Benchmark for Ba2Ca(BO3)2 (C2/m)

Volume: calculated: PET-OMAD-S (machine-learned potential) 13.58 Å³/atom; r²SCAN+rVV10 13.61 Å³/atom; MACE-MPA-0 (machine-learned potential) 14.5 Å³/atom; HSE06 13.92 Å³/atom; r²SCAN+D4 13.71 Å³/atom; SevenNet-0 (machine-learned potential) 14.36 Å³/atom; r2SCAN 13.84 Å³/atom; PBE 14.23 Å³/atom; PBE0 13.89 Å³/atom; PBEsol 13.63 Å³/atom; SevenNet-l3i5 (machine-learned potential) 14.39 Å³/atom | expt.: 13.76 Å³/atom (diffraction)